Computed values

According to LAK, Y6NiSi2 (P-62m) has an electronic density of states near the Fermi level (within about 0.4 eV) of 1.141 states/eV per atom.

At the r2SCAN meta-GGA level, the (010) surface of monoclinic Ag2HgGeSeTe3 (Cm) (4.4 Å film) shows an E_vac − E_CBM of 3.93 eV.

According to r2SCAN meta-GGA, the (010) surface of monoclinic NaHClBr (Cm) (4.4 Å film) has an ionisation energy of 7.46 eV.

According to PET-OMat-S (machine-learned potential), a neutral N vacancy (site 2 of 2) in ScInN2 (Pmc21) (32-atom cell, from the pure elements) has a defect formation energy of 1.83 eV.

At the r2SCAN meta-GGA level, oxygen at the nitrogen position in rhombohedral VTi3C3N (R3m) (1 in 4) shows an a-axis length of 3.017 Å, a cell length c of 29.42 Å, a mean dopant-site bond length (CN = 6) of 2.202 Å and a per-atom volume change ΔV/V_0 of 0.284 %.

At the HSEsol level, the (100) surface of monoclinic V2O3 (C2/m) (14.9 Å film) shows a calculated E_gap of 0.00 eV. In experiments on bulk V2O3 (monoclinic, antiferromagnetic insulator, C2/c), the band gap is 0.75 eV (single crystal, optical conductivity).

At the HSE12s level, a neutral molybdenum vacancy (next to 6 Ge and 4 Si) in monoclinic WMo2Ge3Si3 (Cm) (27-atom cell) shows an electronic density of states near the Fermi level (within about 0.4 eV) of 0.121 states/eV per atom.

At the HSE06 hybrid DFT level, a (110) slab of Zr8Sn (about 14 Å thick ({100} on the underlying cubic axes), with Ti for the outermost Zr) shows a net magnetic moment μ of 0.67 μB/atom.

At the r2SCAN meta-GGA level, ScNi2AsO6 (R3) shows a calculated largest E_g near the Fermi energy of 2.524 eV and a calculated ε(lowest unoccupied) − ε(highest occupied) of 2.524 eV.

At the HSE06 hybrid DFT level, zinc at the arsenic position in orthorhombic Sc2CoAs (Amm2) (1 in 6) shows a ΔE_sub of 3.06 eV.

According to HSE06 hybrid DFT, the (010) surface of CuCd2InSe4 (Cm) (10.5 Å film) has a calculated E_gap of 1.42 eV. Measurements on bulk CuCd2InSe4 (alloy, F-43m) find a band gap of 1.05 eV.

At the DFT-LDA level, a neutral platinum vacancy (8-fold site) in CaCu5-type SrPt5 (36-atom cell, Sr-rich) (remark: doubtful: it includes the strain energy of another functional's geometry) shows a defect formation energy of 1.96 eV.